First-principles data

1. Sc2TeSe [P-6m2], +1.5% uniaxial strain along [0001]: DFT (PBEsol) mean atomic volume 22 Å^3/atom
2. triclinic V3TaO10 [P1]: BEEF-vdW mean atomic volume 11 Å^3/atom
3. orthorhombic BaS3 [Aea2]: DFT (r2SCAN) mean atomic volume 29 Å^3/atom [expt.: BaS3 (P21212): volume = 24.16 Å³/atom (diffraction)]
4. tetragonal TiAg4Te4 [I-42m], (110) plane strained biaxially by -3%: PET-OMAD-S+D3(BJ) (machine-learned potential) mean atomic volume 26 Å^3/atom
5. monoclinic Zr2Ti2N3 [C2/m]: DFT (PBEsol) mean atomic volume 12 Å^3/atom
6. monoclinic Sn3Ca2O8 [C2/m], +1% [010] uniaxial strain: PET-OMAD-S (machine-learned potential) mean atomic volume 14 Å^3/atom
7. Nb3CuAu2Zn6 [Cmmm]: BEEF-vdW mean atomic volume 16 Å^3/atom
8. rhombohedral AuFeF6 [R-3]: PBE0 mean atomic volume 14 Å^3/atom
9. tetragonal PdAgSrGe2 [I-4m2]: TM mean atomic volume 20 Å^3/atom
10. tetragonal BaLi2SiS4 [I-42m]: DFT (r2SCAN) mean atomic volume 22 Å^3/atom
11. trigonal Zn3MgSe2Te2 [P3m1]: PBEsol+U+D3(BJ)+SOC mean atomic volume 25 Å^3/atom
12. CuInAl2Ga2O8 [Imm2]: DFT (PBEsol) mean atomic volume 10 Å^3/atom
13. CdLaCuGa2 [I-4m2]: SOGGA11 mean atomic volume 22 Å^3/atom
14. orthorhombic Sn4S3Se [Pmmm]: DFT (PBEsol) mean atomic volume 24 Å^3/atom
15. monoclinic AgKCsSb [P2_1/m], (001) plane strained biaxially by -1.2%: MACE-MPA-0 (machine-learned potential) mean atomic volume 39 Å^3/atom
16. HfSnS2Se2 [P-1]: rVV10 mean atomic volume 25 Å^3/atom
17. monoclinic AgNaGe2H6 [Pm]: DFT (r2SCAN) mean atomic volume 14 Å^3/atom
18. wurtzite ZnS [P6_3mc], -2.4% [11-20] uniaxial strain: DFT (r2SCAN) mean atomic volume 19 Å^3/atom [expt.: unstrained ZnS (P63mc): volume = 19.81 Å³/atom (diffraction)]
19. hexagonal WSi2 [P6222], -0.5% uniaxial strain along [1-100]: DFT (r2SCAN) mean atomic volume 13 Å^3/atom [expt.: unstrained WSi2 (I4/mmm): volume = 13.48 Å³/atom (diffraction)]
20. MgTl2SiSe4 [I-42m]: PET-OMat-S (machine-learned potential) mean atomic volume 28 Å^3/atom
21. orthorhombic InCo3Mn2 [Cmmm]: PET-OMat-S (machine-learned potential) mean atomic volume 13 Å^3/atom
22. hexagonal InGaO3 [P63/mmc]: DFT (PBEsol) mean atomic volume 12 Å^3/atom [expt.: volume = 11.42 Å³/atom (diffraction)]
23. trigonal Cd2MgS3 [P-3m1]: DFT (PBEsol) mean atomic volume 19 Å^3/atom
24. cubic perovskite SnCaO3 [Pm-3m]: hybrid DFT (HSE06) mean atomic volume 13 Å^3/atom [expt.: volume = 10.97 Å³/atom (diffraction)]